DFT results

Task: estimate the DFT (LDA) result for Bi substituting for Mg in BaMgH4 [Cmcm] (1 in 8) (remark: doubtful: the moment doesn't fit the electron count, so bands are partly filled on this k-mesh).
Answer: net spin moment of the cell 0.844 μB and largest spin moment on one atom 0.288 μB

Task: estimate the DFT-PBEsol result for a thin film exposing the (101) face of PtSi (platinum monosilicide) (about 8 Å thick, with Ni for the outermost Pt).
Answer: work function 4.60 eV

Q: What does r2SCAN+D3(BJ) give for a two-dimensional (2D) nanosheet of Bi3SbS2Te4 [#6] (1 layer) (remark: doubtful)?
A: The electron affinity is 4.41 eV.

Task: estimate the DFT-HSE06 result for the (110) surface plane of Pd4AuSn [#12] (14.2 Å film) (remark: doubtful: it includes the strain energy of another functional's geometry).
Answer: surface energy 1.40 J/m²

Task: estimate the DFT-HSE06 result for the (001) surface plane of Ir2Co [#139] (10.9 Å film).
Answer: computed band gap 0.00 eV

Task: estimate the DFT-PBEsol result for HfSe4 [#124].
Answer: volume 23.7 Å³ per atom

Task: estimate the HSEsol result for the (010) surface plane of CoAsS (cobalt arsenide sulfide) [#29] (11.0 Å film).
Answer: computed band gap 0.95 eV
Measurements on bulk CoAsS (cobaltite, Pca21) find a band gap of 0.5 eV.

Task: estimate the DFT-HSE06 result for Nb2MoW5 [Immm].
Answer: formation energy -0.06 eV per atom

Task: estimate the HISS+SOC result for a two-dimensional (2D) nanosheet of Cd2SnBr6 [#12] (1 layer).
Answer: electron affinity 3.28 eV

Q: What does EAM (force field) give for the (100) surface plane of Fe4Ni5 [#139] (15.0 Å film)?
A: The surface energy is 2.00 J/m².

Q: What does DFT-HSE06 give for Zn substituting for In in Sc3Pd2In3 [P-62m] (1 in 9) (remark: doubtful: the average over energy may be far from the value at the Fermi level itself, and can even change the other way)?
A: The density of states within about 0.4 eV of the Fermi level is 0.471 states/eV per atom.

Q: What does DFT-r2SCAN give for Ba4GeBr4 [#12]?
A: The volume is 44.1 Å³ per atom.

Task: estimate the DFT-r2SCAN result for Li2WF6 [#162].
Answer: lattice constant a 4.874 Å and lattice constant c 4.590 Å

Task: estimate the DFT-HSE06 result for hexagonal C40 titanium disilicide (remark: doubtful: it includes the strain energy of another functional's geometry).
Answer: formation energy -0.56 eV per atom
Experimentally, TiSi2 (Fddd) has a formation enthalpy of -171 kJ/mol (solute-solvent drop calorimetry).

Task: estimate the r2SCAN+D3(BJ)-ATM result for a two-dimensional (2D) nanosheet of 1T-calcium diiodide (1 layer).
Answer: electron affinity 2.68 eV

Q: What does DFT-r2SCAN give for the (110) surface plane of MgTaRu2 [#225] (4.4 Å film)?
A: The surface energy is 2.34 J/m².